When a two-atom system of uncharged Nb and Os in free space (lowest-lying electronic state obtained) is calculated with scalar-relativistic r2SCAN, the relative energy E_rel of the second-lowest vs. the lowest electronic configuration found at 1.8 Å is 0.27 eV and the relative energy E_rel of the second-lowest vs. the lowest electronic configuration found at 2 Å is 0.17 eV.

When an inhibitor layer of methanesulfonic acid (bound by MeSO3H → CH3SO3* + ½ H2) on bare molybdenum(110) (A = 1.54 nm² per cell) is calculated with rev-vdW-DF2//r2SCAN+rVV10 (remark: r2SCAN+rVV10 missed its lab check on layers' densities and losses), the reaction energy per added molecule from 3.9 to 4.6 per nm² is -2.18 eV, the reaction energy per added molecule from 4.6 to 5.2 per nm² is -1.79 eV, the reaction energy per added molecule from 5.2 to 5.9 per nm² is -1.20 eV and the reaction energy per added molecule from 5.9 to 6.5 per nm² is 1.36 eV.

We ran r2SCAN ΔSCF on r2SCAN+rVV10 geometries on a Si atom (in C3H9Si; bonded to 3 C, and to O of the surface) of the adsorbed product of the step O-H* + SiMe3(NMe2) → O-SiMe3* + HNMe2 on GaN(0001), with OH on three in four of the top Ga atoms and H2O on the rest (coverage 0.95 per nm²) (remark: its lab check passed, but had no case like this; the slab has an unscreened polarization field; the surface is metastable, as it has a lower form; the slab's own field lowers the top's lines by roughly 0.2 eV against the substrate's; the product may have lower forms) and found that its EB(Si 2p3/2) (adsorbate-free surface E_vac = 0, calibrated to one experimental line) is 105.29 eV.

We ran DD-r2SCAN on interstitial vanadium (V, which isn't a vacancy) in zinc-blende SiGe (F-43m) (an ordered alloy, net spin 4 μB at charge +1 and 3 μB at charge 0, in a metastable form at charge 0) (remark: a lower electronic state was found; from an extrapolated curve; such values missed their lab check) and found that its reorganisation energy λ for q = 0, starting at the q = +1 equilibrium geometry is 0.04 eV and its mean number of phonons emitted (Huang–Rhys factor) on relaxing in charge state 0 from the charge +1 geometry is 2.3.

We ran r2SCAN+rVV10 on wurtzite GaN with In on 8.33% of the cation sites ((0001) film at +3% biaxial strain, one quasi-random Ga44In4N48 cell) (remark: this method missed its lab check) and found that its ε∞,⊥ is 5.86 and its out-of-plane optical dielectric constant (parallel to c) is 5.80.

We ran DFT (r2SCAN) on MoSi2 (#139) (C11b phase, pure shear stress on the (010) plane in the [100] direction) and found that its deformation energy (1.4% strain in shear) is 1.7 meV per atom, its deformation energy (3.5% strain in shear) is 10.4 meV per atom, its deformation energy (7% strain in shear) is 41.1 meV per atom, its deformation energy (10.5% strain in shear) is 91.1 meV per atom and its deformation energy (14% strain in shear) is 158.1 meV per atom.

We ran LAK on r2SCAN geometries on an O atom (bonded to 3 In and 1 Zn; 3.30 Å from the defect) at an O vacancy holding two H (charge +2; as one H on metal and a hydroxyl; the missing O was bonded to 4 In; nearest metals In at 2.1 Å, In at 2.2 Å, In at 2.3 Å, In at 2.3 Å and In at 3.4 Å) in amorphous In-Ga-Zn oxide (In:Ga:Zn = 10:1:1) (remark: such values missed their lab check; a learned potential made the glass) and found that its ¹⁷O quadrupole coupling C_Q (eQV_zz/h) is 1.98 MHz.

When an In atom (neighbours O at 2.06, 2.07, 2.07, 2.24 and 2.36 Å; nearest metal Ga at 3.05 Å; 3.46 Å from the defect) at an O vacancy (charge +1; the missing O was bonded to 1 In, 1 Ga and 1 Zn; nearest metals Ga at 1.7 Å, Zn at 2.0 Å, In at 2.5 Å, Ga at 3.1 Å and In at 3.5 Å) in a-InGaZnO (In:Ga:Zn = 1:3:2) is calculated with HSE06 on r2SCAN geometries (remark: a learned potential made the glass; this form is never the stable one in HSE06), the spin-up minus spin-down s-electron count in the atomic PAW sphere is -0.001 electrons, the p contribution to the atom's net spin in its projector augmented-wave (PAW) sphere is -0.002 electrons and the nd↑ − nd↓ in the atom's PAW sphere is 0.000 electrons.

When gaseous PCl5 (name: phosphorus pentachloride) is calculated with binary-encounter-Bethe (BEB) theory on Hartree-Fock orbitals with an ωB97M-V threshold (remark: not checked against measurements), the peak electron-impact TICS is 17.7 Å² and the electron energy at the ionization cross section maximum is 72 eV.

We ran harmonic transition-state theory on RPBE//rev-vdW-DF2 on CN(a) → C(a) + N(a) over the Al/Sc-terminated Al3Sc(111) facet (remark: an adsorbed atom has sunk below the surface) and found that its log10 of the reverse rate constant in s⁻¹ at 300 °C, per site at unit coverages is -1.1.

We ran DFT (r2SCAN) on CrB-type TaB (at the r2SCAN equilibrium geometry, lattice constants ordered c < a < b) and found that its Fermi velocity averaged over the Fermi surface is 7.83 ×10⁵ m/s.

We ran r2SCAN+rVV10 on a gain peak (mostly the symmetric C-H stretch of CH3 bonded to O) in the infrared difference spectrum (after less before, reacting groups only, field normal to the surface, 20 cm-1 line width) of the step O-H* + SiPh(OMe)3 → O-SiPh(OMe)2* + MeOH on Q³ α-cristobalite SiO2(101) surface (4.9 SiOH nm⁻²) (in-plane cell area of 1.6 nm²) (remark: not checked against measurements; the product may have lower forms) and found that its increase in IIR per cell, reported as one line of the same peak amplitude is 26 km/mol.

When a two-atom system of uncharged As and Zr in free space (collision: head-on, energy: CM frame, electronic state: lowest found) is calculated with scalar-relativistic r2SCAN (remark: not checked against measurements; r2SCAN's free Zr atom has a configuration that isn't the lowest in CCSD(T)), the distance of closest approach at 1 eV is 1.839 Å, the distance of closest approach at 3 eV is 1.768 Å, the distance of closest approach at 10 eV is 1.611 Å, the distance of closest approach at 30 eV is 1.391 Å and the distance of closest approach at 100 eV is 1.110 Å.

When an O atom (bonded to 2 In and 2 Zn at 1.98 to 2.25 Å) in amorphous In-Ga-Zn oxide (In:Ga:Zn = 4:2:3) (defect-free, quenched sample 3) is calculated with LAK on r2SCAN geometries (remark: such values missed their lab check; a learned potential made the glass; the sign means little, as η is near 1), the ¹⁷O quadrupole coupling C_Q (eQV_zz/h) is 1.91 MHz.

We ran HSE06+rVV10 on r2SCAN+rVV10 geometries on one Ru atom adsorbed on free-standing monolayer graphene with a pentagon-heptagon grain boundary of tilt angle 21.8° (remark: the same calculation in r2SCAN+rVV10 missed its lab check) and found that its binding energy at the most stable site, relative to the free atom (positive = bound) is 1.62 eV, its ΔETS for atom permeation, referenced to the gas-phase atom is 3.99 eV, its energy of the most strongly bound site measured from the adatom state on the pristine sheet is -0.26 eV and its transition-state energy of through-layer migration, adatom on the pristine layer as reference is 5.35 eV.

When the Σ13 (320)[001] symmetric tilt grain boundary in rutile TiO2 is calculated with DFT-PBEsol (remark: from thin grains and few k-points, so it can be tenths of an eV off; the two grains' band edges are offset, which narrows the gap; may depend on the cell's size), the highest occupied state energy referenced to the bulk valence-band maximum is -0.18 eV and the lowest unoccupied state energy referenced to the bulk conduction-band minimum is -0.20 eV.

When the reaction B-O + HF → B-F + H-O of one molecule with one B-O bond in borosilicate glass with an atomic ratio B:Si = 4:15 (modeled as Si30B8O72) (B–O scission at a site chosen as representative, 1.36 Å bond, target B bound to 3 O, leaving-group O shared by 1 B and 1 Si with a bridging angle of 143°) is calculated with r2SCAN+rVV10 (remark: this method missed its lab check on reaction energies; the glass is a bond-switching model), the ΔG_rxn (25 °C, each gas at 1 bar) is 0.13 eV, the ΔG_rxn (400 °C, each gas at 1 bar) is 0.66 eV and the ΔG_rxn (900 °C, each gas at 1 bar) is 1.33 eV.

We ran RPBE//rev-vdW-DF2 on decomposition of adsorbed Rh(CH2CHCH2)3 to adsorbed Rh(CH2CHCH2)2 and adsorbed CH2CHCH2 on Al/Rh-terminated RhAl(110) (remark: only an estimate, as no saddle converged) and found that its ETS − E(gas-phase reactant) is 1.27 eV.

We ran r2SCAN+rVV10 on H2 adsorbed on a full inhibitor layer of trimethoxy(propyl)silane (bound by Si(nPr)(OMe)3 → SiC6H15O3* + ½ H2; 1.9 per nm²) on bare ruthenium(0001) (A = 1.57 nm² per cell) (remark: this method missed its lab check on layers' densities and losses; the adsorbed molecule has a nearly broken bond; the reference surface relaxed to a lower form) and found that its adsorption energy for molecular (undissociated) adsorption, negative if favorable is -0.39 eV.

We ran RPBE ΔSCF on r2SCAN+rVV10 geometries on an Al atom (in C2H5Al; bonded to C, and to 3 Si and 3 Co of the surface) of reacted AlEt3 (split into C2H5Al (on Co and Si) and 2 × C2H5 (on Si)) on adsorbate-free (111) surface of CoSi2 with Si/Co/Si as its top three atomic layers (coverage 0.91 × 10¹⁴ cm⁻²) (remark: not checked against measurements; other products may be lower) and found that its core-level Al 2p3/2 binding-energy shift (relative to Al bonded to 3 C in gaseous AlEt3, after adding the adsorbate-free surface's work function) is -1.22 eV.

We ran DFT (r2SCAN) on H dopant at the coincident-lattice interphase boundary between Cu(111) and body-centred cubic Ta(110) (solute coverage 1 atom per 0.78 nm², 14:10 coincidence cell, 10.2° rotation, Ta strained 3.1% and -2.7%) (remark: this method missed its lab check; an idealized interface, with no sites tried inside the Ta; the conductor would break within itself first) and found that its ΔW_sep per solute atom (Rice-Wang), solute on the Cu fracture surface, negative for embrittlement is 0.03 eV and its segregation-induced change in ideal work of fracture per unit area, solute ending up on the Cu fracture surface is 0.01 J/m².

When an O atom (bonded to 2 Ga and 1 Zn; 3.98 Å from the defect) at an O vacancy holding one H (charge -1; as H on metal; the missing O was bonded to 3 Ga; nearest metals In at 1.6 Å, Zn at 1.7 Å, In at 2.6 Å, Ga at 2.7 Å and Zn at 3.9 Å) in a-InGaZnO (In:Ga:Zn = 1:2:1) is calculated with HSE06 on r2SCAN geometries (remark: such values missed their lab check; a learned potential made the glass; metals trap two of the electrons, and in HSE06 such forms are almost never as stable as charge +1), the ¹⁷O quadrupole coupling C_Q (eQV_zz/h) is 5.97 MHz.

When the reaction Ni(acac)2* → Ni(acac)* + acac* on Si-terminated NiSi2(111) (acac: acetylacetonate) is calculated with harmonic transition-state theory on rev-vdW-DF2 (remark: this method missed its lab check on barriers; no saddle, and the path may rise further), the log10 kf(200 °C) in s⁻¹ is 9.5, the log10 kf(300 °C) in s⁻¹ is 9.7, the log10 kf(400 °C) in s⁻¹ is 9.9, the log10 of the reverse rate constant in s⁻¹ at 300 °C, per site at unit coverages is -5.0 and the log10 γ at 300 °C, γ = reaction probability per gas-surface collision is 0.0.

We ran HSE06 on r2SCAN geometries on an O atom (bonded to 3 In and 1 Ga; 3.81 Å from the defect) at an O vacancy (charge +2; the missing O was bonded to 2 In, 1 Ga and 1 Zn; nearest metals Zn at 2.0 Å, In at 2.4 Å, Ga at 2.6 Å, In at 2.8 Å and Zn at 3.2 Å) in amorphous InGaZnO4 (cooled at 3 K/ps) (remark: such values missed their lab check; a learned potential made the glass) and found that its ¹⁷O quadrupole coupling C_Q (eQV_zz/h) is 2.40 MHz.

We ran CCSD(T)//PBE0-D3(BJ) on the gas-phase reaction WCl5(AsH3) → WCl5 + AsH3 (remark: spin-orbit coupling is treated only roughly) and found that its ΔH_diss(298 K) of the bond is 48.7 kJ mol⁻¹.

When solid Ru(C18H24) (C18H24 has SMILES CC(C)C(c1ccc[cH-]1)C([c-]1cccc1)C(C)C) (molecular crystal, space group P21, 2 formula units per primitive cell) is calculated with rev-vdW-DF2 (remark: this method missed its lab check on differences between like compounds; this functional's sublimation energies depend on the pseudopotentials), the magnitude of the static lattice energy (vibrations neglected) is 124.9 kJ mol⁻¹, the sublimation enthalpy at 298 K from the static energy with a −2RT correction is 119.9 kJ mol⁻¹, the ΔE (crystal → unrelaxed gas-phase molecules) is 127.0 kJ mol⁻¹ and the energy of the gas-phase optimised molecule relative to the isolated molecule in its crystal conformation is -2.1 kJ mol⁻¹.

We ran DFT (r2SCAN) on the polar Pca2₁ phase of Hf0.5Zr0.5O2 with 6.25 cat.% Ti (-3% biaxial strain relative to the polar phase's (001) plane, lowest-energy orientation for this phase, one Hf15Zr15Ti2O64 SQS cell) (remark: not checked against measurements) and found that its energy difference from the polar Pca2_1 film, E − E_film(Pca2_1) is -56.5 meV per formula unit.

When the gas-phase reaction MoH2Cp2 + Si(O)(OSiH3)2 → MoH(OSiH(OSiH3)2)Cp2 (second reactant: a molecular model of a silanone, which is an Si=O; surface modeled: silica) is calculated with r2SCAN-D4//ωB97X-D3(BJ) (remark: not checked against measurements), the reaction enthalpy ΔHr (298 K) is -201.3 kJ mol⁻¹.

When a two-atom system of uncharged H and Re in free space (most stable electronic state found, E = 0 for the dissociated atoms) is calculated with scalar-relativistic CCSD(T) (remark: not checked against measurements), the V(r = 0.3 Å) is 503.0 eV, the V(r = 0.35 Å) is 346.0 eV and the V(r = 0.4 Å) is 245.8 eV.

We ran ωB97M-V/SMD//B3LYP-D4 with 12 explicit outer waters plus a DLPNO-CCSD(T) correction found without them on the reaction of [MoO4]²⁻ with H4SiO4 in water to give [MoO3(H2SiO4)]²⁻ and H2O (ligand, in any protonation state: silicate) (remark: not checked against measurements, and ωB97M-V/SMD's mean absolute error on binding constants is 1.8 log units) and found that its log Keq at 25 °C is -3.6.

When Li2RhAl (#216) is calculated with RPBE, the lattice parameter a is 6.0567 Å. In experiments on it, a = 6.011 Å (diffraction).

We ran ωB97X-D3(BJ) on gaseous V(SH)3⁺ (doublet, cation of: tris(sulfanyl)vanadium) and found that its shortest distance from the central vanadium atom to a ligand sulfur atom is 2.137 Å, its center-to-ligand d_max(V–S) is 2.153 Å, its narrowest S–V–S angle is 105 deg and its largest S–V–S bond angle is 114 deg.